First-principles data

Crystal, Symmetry, Functional, Remark, Result, observed
monoclinic Al(AsF6)F2, "C2/m, #12", r2SCAN, -, density 3.15 g/cm³; energy above competing phases 4 meV/atom; cohesive energy 4.22 eV/atom, -
orthorhombic Y2CoTi2N5, "Cmcm, #63", r2SCAN, -, density 5.79 g/cm³; energy above competing phases 91 meV/atom; cohesive energy 6.13 eV/atom; states at Fermi level 0.19 per eV per atom, -
Ag2AlBO4, P42/nnm, r2SCAN, -, density 5.72 g/cm³; energy above competing phases 145 meV/atom; cohesive energy 5.15 eV/atom, -
TiTa3C4, Pm-3m, r²SCAN+DMFT at 600 K with a fixed double counting, -, "magnetic ions' share of the states at the poorer edge of the gap by DMFT, taken as 0 if there is no gap or a wide band sets it 0.00 %", -
tetragonal BaSr2Mn4Hg2As4, "I4/mmm, #139", r2SCAN, -, volume 24.4 Å³ per atom, -
monoclinic BiSb2Se5, "C2/m, #12", r²SCAN+rVV10, -, formation energy -0.27 eV per atom, -
ZnAl2SiN4, Pc, r2SCAN, -, density 4.08 g/cm³; energy above competing phases 13 meV/atom; cohesive energy 5.35 eV/atom, -
Cs2Cm2O5, Pbam, r2SCAN, -, density 7.59 g/cm³; energy above competing phases 56 meV/atom; cohesive energy 4.98 eV/atom; states at Fermi level 0.10 per eV per atom, -
rhombohedral Nb4S5, "R3m, #160", r²SCAN+rVV10, -, bulk modulus 91 GPa, -
rhombohedral YGaO2, "R-3m, #166", r2SCAN, -, magnetic moment 0.00 μB per atom, -
tetragonal MnFeRu4SnSb, "P4/mmm, #123", r2SCAN, -, formation energy -0.17 eV per atom, -
monoclinic yttrium nickelate, -, r²SCAN+U, -, density 6.13 g/cm³; energy above competing phases -18 meV/atom, -
CdTe, P-3m1, HSE06 with spin-orbit coupling, -, calculated band gap 1.29 eV, "CdTe (F-43m): band gap = 1.4 eV (298 K, direct)"
Cd2Au2S3, F222, HSE06, -, calculated band gap 0.85 eV, -
orthorhombic Bi2SnS5, "Pbam, #55", r²SCAN+rVV10, -, magnetic moment 0.00 μB per atom, -
triclinic lithium orthoniobate, "P-1, #2", r2SCAN, -, bulk modulus 55 GPa, -
rhombohedral CaTiF4, "R-3m, #166", r²SCAN+U, -, volume 12.4 Å³ per atom, -
trigonal TiNi2As2, "P-3m1, #164", r²SCAN+rVV10, -, density 7.08 g/cm³; cohesive energy 4.72 eV/atom; states at Fermi level 0.858 per eV per atom, -
Rb2Ni(SO4)2·6H2O, P21/c, r2SCAN, -, volume 10.8 Å³ per atom, "volume = 10.93 Å³/atom (293 K, diffraction)"
monoclinic YNiCoO4, "P21/m, #11", r²SCAN+U, -, largest atomic moment 1.69 μB; magnetisation 0.08 T; lead of parallel spins over the best other order -57 meV per magnetic atom, -
orthorhombic Ti4GaB7, "Cmcm, #63", r2SCAN, -, magnetic moment 0.00 μB per atom, -
Ta2SbO7, R-3, r²SCAN+rVV10, the magnetic order is undecided, magnetic moment 0.09 μB per atom, -
trigonal SrZn3O4, "P3121, #152", r2SCAN, -, formation energy -1.95 eV per atom, -
orthorhombic SmCuO3, "Pnma, #62", r²SCAN+U, -, formation energy -2.26 eV per atom, -
BaInNb2N5, P212121, r2SCAN, -, volume 17.6 Å³ per atom, -
monoclinic CrHf3N5, "Cm, #8", r2SCAN, -, density 10.05 g/cm³; energy above competing phases 53 meV/atom; cohesive energy 6.77 eV/atom, -
NiCr2ZrO6, P-3m1, r²SCAN+U, the magnetic order is undecided, largest atomic moment 2.43 μB; magnetisation 0.73 T; lead of parallel spins over the best other order 0.0 meV per magnetic atom, -
orthorhombic Ba3ScInN4, "Pnna, #52", r²SCAN+rVV10, -, magnetic moment 0.00 μB per atom, -
KBa5Hf4OsTcO18, P2/m, r2SCAN, -, bulk modulus 173 GPa, -
MoBr2F, C2/c, r²SCAN+U+rVV10, -, formation energy -1.40 eV per atom, -
monoclinic Bi2Ni2O5, "P21/c, #14", r²SCAN+U+rVV10, -, density 8.56 g/cm³; energy above competing phases 96 meV/atom, -
monoclinic Ge2ON2, "Cc, #9", r2SCAN, -, shear modulus 55 GPa; Young's modulus 137 GPa, -